Simulation summary

| compound | symmetry | system | method | theoretical VBM–CBM gap [eV] | experimental value |
|---|---|---|---|---|---|
| TaW3 | Pm-3n | - | r2SCAN | 0.00 | - |
| AuAg2Sn | Pmm2, no. 25 | - | PBE | 0.00 | - |
| MoTe4Br | P-1 | at 2 GPa | LDA | 0.63 | - |
| In3P2As | Pmm2, no. 25 | - | HSE06@PBE | 0.86 | - |
| GaAl2As3 | P3m1, no. 156 | under uniaxial strain of +1.6% in the [1-100] direction, other dimensions fixed | GW (G0W0@PBE) | 1.77 | - |
| LaRh3 | R-3m, no. 166 | under an applied pressure of 9 GPa | PBE | 0.00 | LaRh3 (phase not stated) at ambient pressure: band gap 0 eV (a metal, no gap) |
| Sr2MnVO6 | P4/mmm, no. 123 | - | LDA | 0.00 | - |
| WSnSe4 | Pmn2_1, no. 31 | under an applied pressure of 4 GPa | rev-vdW-DF2 | 0.00 | - |
| AgBiI4 | Imma, no. 74 | under +1.5% shear between [100] and [001] | PBE0@PBE | 2.69 | unstrained AgBiI4 (rudorffite, hexagonal setting, R-3m): band gap 1.72 eV (powder, UV-vis diffuse reflectance) |
| InAlP2 | P-4m2, no. 115 | under uniaxial strain of -3% in the [001] direction, other dimensions fixed | B3PW91 | 2.83 | Al0.5In0.5P (alloy, F-43m): smallest direct gap 2.61 eV (film, 6e+17 carriers per cm³, p-type cladding layer in laser structure, photoreflectance) |
| ZnTe | F-43m | +2.25% biaxial strain in the (001) plane | GW (G0W0@PBE) | 2.03 | unstrained ZnTe (F-43m): band gap 2.39 eV (2 K) |
| 2H-WSSe | - | - | PBE+D3(BJ) | 0.81 | WSSe (P3m1): optical gap 1.84 eV (film, 1 layer, photoluminescence band centre) |